| Crystal | expt. | Functional | Remark | Result |
|---|---|---|---|---|
| HfO$_{2}$ with an O$_{3c}$ vacancy next to two Sc atoms (Δμ(O) = −2.8 eV) | - | r²SCAN (Freysoldt) | Fermi level 2 eV below the conduction edge | formation energy E$_{f}$ 1.47 eV |
| enargite-type copper selenophosphate | band gap = 1.35 eV (optical band gap) | DFT-HSE06 | - | calculated VBM–CBM gap 1.07 eV |